HfSSe (space group R3m) / GLLB-SC / theoretical smallest direct gap 1.582 eV
anosovite-type Ta<sub>3</sub>N<sub>5</sub> / LDA (remark: doubtful: it includes the strain energy of another functional's geometry) / energy of formation -1.6 eV/atom; vs experiment: formation enthalpy = -849.8 kJ/mol (powder, high-temperature oxide melt drop solution calorimetry)
Cd1 Mg3 (space group Pm-3m, No. 221), (111)-oriented surface, 12.7 Å thick layer / GGA-PBEsol / density of states within about 0.2 eV of the Fermi level 0.463 states/eV per atom
α-SnO (space group P4/nmm) / GGA-PBE / density of states within about 0.2 eV of the Fermi level 0.041 states/eV per atom
Mo4 Se3 Te5, 2D sheet / Stillinger-Weber (force field) (remark: doubtful: the cell and its end members may not have kept one structure) / energy of mixing from MoSe2 and MoTe2 as such sheets 20.24 meV/atom
Au1 Sn4 (space group Ccce, No. 68) / LDA / volume 24 Å³/atom; vs experiment: Au1 Sn4 (Aea2): volume = 24.84 Å³/atom (diffraction)
Sn2Ge2CSi7 (space group Cm) / GGA-PBE / density of states within about 0.4 eV of the Fermi level 0.146 states/eV per atom
Al1 In1 O3 (space group R32, No. 155) / SevenNet-l3i5 (machine-learned potential) / volume 11 Å³/atom
Cd2 I1 P3 (space group C2/c, No. 15) / HSE06@PBE / theoretical smallest direct gap 2.243 eV; vs experiment: Cd2 I1 P3 (Cc): band gap = 1.83 eV
Fe2 Mn1 Ni1 (space group Pmmm, No. 47) / PET-OMat-S (machine-learned potential) / bulk modulus 128 GPa
B1 Fe1 (space group I4<sub>1</sub>/amd, No. 141), (110)-oriented surface, 6.2 Å thick layer / GGA-PBEsol / net moment 0.7 μB/atom
TaB2, (11-20) film, about 9 Å thick / PW91 / density of states within about 0.2 eV of the Fermi level 0.281 states/eV per atom
O3 Sc2, (0001) thin film, ~7 Å thick / HSE03 / theoretical smallest direct gap 6.516 eV
BP, neutral B vacancy in a sheet, 32-atom cell, P-rich / GGA-PBE / defect formation energy 4.2 eV
In, (10-11) thin film, t ≈ 12 Å, outermost In atoms replaced with Sn / PBE+rVV10L / theoretical band gap 0.0 eV
Mo2 S2 Se1 Te1 (space group Cm, No. 8), 2D sheet, 1L / PBE+D3(BJ) (remark: doubtful) / ionization energy 4.8 eV
Mo1 S1 Te3 W1 (space group P3m1, No. 156) / rev-vdW-DF2 / lattice constant a 3.441 Å / lattice constant c 13.62 Å
Mo1 S4 V1 (space group Pmma, No. 51), 2D sheet, 1L / LDA / density of states within about 0.2 eV of the Fermi level 0.500 states/eV per atom
Ge1 O4 Si1 (space group C222<sub>1</sub>, No. 20), (110)-oriented surface, 10.2 Å thick layer / HSE06@PBE / ionization energy 9.7 eV
InGaAsSb (space group P3m1), (11-20) surface, 8.6 Å film / GGA-PBEsol / mean distance to the nearest neighbour 2.533 Å / distance between the film's outermost nuclei 7.036 Å / shortest distance between two atoms 2.407 Å
N4 O1 S1 Si4 (space group Cm, No. 8), neutral N vacancy (VN) (site 1 of 2), supercell of 30 atoms / GGA-PBE / largest spin moment on one atom 0.141 μB
Ga1 Pd2 (space group Pnma, No. 62), (010)-oriented surface, 4.1 Å thick layer / GGA-PBE / density of states within about 0.2 eV of the Fermi level 0.473 states/eV per atom
Ga5As3Sb2 (space group Cm), neutral As vacancy (site 3 of 3), 30-atom cell, from the pure elements / PBEsol+D3 (remark: doubtful: it includes the strain energy of another functional's geometry) / defect formation energy 2.4 eV
Hf1 S1 Se3 Ti1 (space group P3m1, No. 156), neutral S vacancy (VS), supercell of 24 atoms / PBE+D3(BJ) / mean outward shift of the defect site's first shell of neighbours 0.274 Å / largest shift of a host atom 0.282 Å